Calculated properties

* Pt₃P₂ (space group P6/mmm): r²SCAN atomic volume 20.0 Å³ per atom
* FeB-type LaSi (space group Pnma), (210) surface: RPBE RPBE-calculated nitrogen adsorption energy ΔE_N* -1.29 eV
* NV⁻ colour centre in diamond with strain components (−0.5%, −0.5%, −0.5%): our DFT code (PBE, 216 sites) axial zero-field splitting (ZFS) constant D 2405 MHz, anisotropic HFCC b of ¹³C at C1 26.3 MHz
* K₂SrBr₃Cl (space group C2): G0W0@r2SCAN, before the exciton calculated Eg (G0W0, no excitonic correction) 7.09 eV
* ThSn₂ (space group Cmcm): GGA-PBE calculated E_gap 0.00 eV
* BaLaAl₆ (space group Pmma): r²SCAN magnetic moment 0.04 μB/atom
* ThCr2Si2-type SrCo₂Si₂: GGA-PBE atomic volume 16.6 Å³ per atom
* Pt3Sn/Ru(0001), 150 °C: VASP (RPBE) minimum site-exchange energy with the second layer 1.06 eV, metal–CO stretching wavenumber at the top site 463 cm⁻¹, ν(C–O) of atop CO 2069 cm⁻¹, desorption temperature T_des 144 K, θ(CO) 0.00 ML
* NiPdO₄ (space group P2/m): r2SCAN+rVV10 enthalpy of formation -0.66 eV/atom
* YNi₂Ir₃(112̄1) (space group P6/mmm), spin polarisation off: r²SCAN specific surface energy 2.23 J m-2
* SrGaC₃ (space group R3̄m): r²SCAN enthalpy of formation -0.29 eV/atom
* Ca–P in 4 nm of Ga18In18N36: VASP (PBE+U) defect level above the VBM 0.7681 eV, base-10 logarithm of the SRH lifetime τ_SRH -8.22 s, internal quantum efficiency at 1000 A/cm² 29.7 %
* DyMgCoNi3 (space group R3m): r²SCAN atomic volume 14.1 Å³ per atom
* Ru(substrate)/Ni₃/Re₁/Ag₁ strained by +2.5%: spin-polarised PBEsol work function 4.86 eV, cap work of separation 6.40 J m-2
* Li₄OI₂ (space group I4/mmm): r²SCAN enthalpy of formation -1.61 eV/atom
* hexagonal boron nitride doped with carbon at the B(0,0) and N(-1,-2) sites under an applied strain of (+3, +3)%: our DFT code (HSE06) zero-phonon line 2.500 eV, HR parameter S 4.13, 1/Γ_rad 15.1 ns, Stark difference dipole 10.7 D, triplet excitation energy 1.65 eV
* ZrVP(110) (space group Pnma): r²SCAN specific surface energy 2.34 J m-2
* Ni₃SnTe₂ (space group P6₃/mmc): r²SCAN crystallographic density Dx 8.55 g/cc, E_hull (compound itself excluded from the hull) 41 meV per atom, cohesive energy 3.82 eV/atom, DOS at EF 0.44 per eV per atom
* YOs₂RhB₂ (space group Cmmm), spin polarisation off: r²SCAN atomic volume 13.2 Å³ per atom
* PdO₂ (space group P3̄m1): rev-vdW-DF2 crystallographic density Dx 6.65 g/cc, E_hull (compound itself excluded from the hull) 16 meV per atom; vs observed: PdO2 (rutile, P42/mnm): density = 7.44 g/cm³ (powder, pycnometric)
* ZnO doped to 10^18 cm⁻³ with lithium, grown at 1300 °C in 10^0 bar of hydrogen with the anion chemical potential a fraction 0.9 of the way from the anion-poor to the anion-rich limit, and subsequently annealed at 750 °C: HSE (33% exact exchange) with charged-cell correction (remark: hydrogen from H2 or its compound with the anion, whichever gives it the lower chemical potential) acceptor transition level relative to the VBM 0.499 eV
* SiMe3(N(CC(F)(F)F)CC(F)(F)F), 100 °C: B3LYP-D3(BJ) energies with OrbMol vibrations in transition-state theory log₁₀(selectivity for oxide) 8.52
* RaSrSn₂O₆ (space group Fm3̄m): r²SCAN atomic volume 14.0 Å³ per atom
* YPt₂ (space group P6₃/mmc): r²SCAN atomic volume 18.7 Å³ per atom; vs observed: YPt2 (Fd-3m): volume = 18.12 Å³/atom (diffraction)
* RaBeSe₂ (space group C2/c): r2SCAN+rVV10 K0 42 GPa, shear modulus G 19 GPa, elastic modulus (E) 49 GPa
* RbLiMgO₂ (space group I4̄m2): r²SCAN crystallographic density Dx 3.45 g/cc, E_hull (compound itself excluded from the hull) 6 meV per atom, cohesive energy 4.04 eV/atom
* orthorhombic LaInO₃(121): r2SCAN+rVV10 specific surface energy 1.37 J m-2
* SnGeS₂ (space group P2₁/m): rev-vdW-DF2 calculated E_gap 0.22 eV
* dimer reconstruction in the Cl–Si(O)–CH₂–Si–F bonding configuration: GGA-PBE combined strain and steric hindrance energy 1.17 eV per dimer, ionisation energy I 5.24 eV
* ThGeS (space group P-3m1), no spin: r2SCAN+rVV10 enthalpy of formation -1.30 eV/atom
* spinel Lu₂MgSe₄: r2SCAN+rVV10 crystallographic density Dx 6.18 g/cc, E_hull (compound itself excluded from the hull) -2 meV per atom, cohesive energy 5.03 eV/atom
* hcp Al: r²SCAN atomic volume 16.0 Å³ per atom; vs observed: Al (Fm-3m): volume = 16.41 Å³/atom (diffraction)